With DFT-LDA, we obtain for Hf3PAs in Cmcm a N(E) within ~0.4 eV of E_F of 0.561 states/eV per atom.
Calculations on neutral vanadium on the nickel site in intermetallic V3Pt4Ni in Pmmm (32-atom cell, from the pure elements) with MACE-MPA-0 (machine-learned potential) yield an energy of formation of -0.72 eV.
Calculations on the (11-20) facet of molybdenum nitride MoN2 in P-6m2 (11.5 Å film) with DFT-LDA yield a work function φ of 3.57 eV.
Calculations on intermetallic Ti4CoAg in P4/mmm with r2SCAN+rVV10 yield a calculated E_gap of 0.00 eV.
Calculations on the Cd3Hg2STe4 (010) surface in P1 (9.0 Å film) with r2SCAN meta-GGA yield a calculated direct gap E_g,dir of 1.439 eV.
With HSE06 hybrid DFT, we obtain for iridium replacing hafnium (Ir_Hf) in hafnon (HfSiO4) (1 in 8) a lattice constant a of 6.549 Å, a c-axis lattice parameter of 6.022 Å and a volume change per atom of -0.232 %.
Calculations on the (010) facet of barium copper hafnium sulfide Ba2Cu2HfS5 in C2/m (3.9 Å film) with HISS (remark: doubtful: it includes the strain energy of another functional's geometry) yield a specific surface energy of 0.45 J m⁻².
Calculations on vanadium replacing titanium (site 1 of 3) in zirconium titanium carbide ZrTi5C6 in P-3m1 (20% V) with GGA-PBEsol yield a N(E) within ~0.4 eV of E_F of 0.244 states/eV per atom.
With r2SCAN meta-GGA, we obtain for the (10-10) surface of Y3PTe2 in P-3m1 (14.3 Å film) a specific surface energy of 1.08 J m⁻².
With BEEF-vdW, we obtain for a neutral missing cobalt atom (Va_Co) (site 3 of 3) in vanadium cobalt nickel silicide V2Co3NiSi6 in R3m (36-atom cell) a N(E) within ~0.4 eV of E_F of 0.502 states/eV per atom.
Calculations on the (010) facet of hafnium platinum silicide HfPtSi in P2_1/m (7.8 Å film) with r2SCAN meta-GGA yield a N(E) within ~0.2 eV of E_F of 0.557 states/eV per atom.
With PBEsol+SOC, we obtain for selenium replacing aluminum (Se_Al) in 2H delafossite CuAlO2 (1 in 8) (remark: doubtful: the moment doesn't fit the electron count, so bands are partly filled on this k-mesh) a net spin magnetisation per cell of 0.835 μ_B, a maximum site-projected spin moment of 0.310 μ_B and a maximum absolute site-resolved orbital moment m_orb of 0.001 μ_B.
Calculations on intermetallic Ba3Ag8 in Immm with GGA-PBEsol yield an enthalpy of formation of -0.18 eV atom⁻¹.
Calculations on the uranium copper phosphide UCu2P2 in P-3m1 with PBEsol+SOC (remark: doubtful: the run may have ended in a false, metastable or unconverged electronic or spin state) yield a N(E) within ~0.2 eV of E_F of 2.217 states/eV per atom and a maximum site-projected spin moment of 0.003 μ_B. In the lab, UCu2P2 (P-3m1) shows an ordered moment of 2 μB (for U).
Calculations on the intermetallic Sc4RhPd3 (110) surface in P4/mmm (6.8 Å film) with PET-MAD-S 1.6 (machine-learned potential) yield a specific surface energy of 1.42 J m⁻².
Calculations on the intermetallic Sc3CoAl3Sn2 (10-10) surface in P-62m (6.0 Å film) with DFT-LDA (remark: doubtful: it includes the strain energy of another functional's geometry) yield a specific surface energy of 1.31 J m⁻².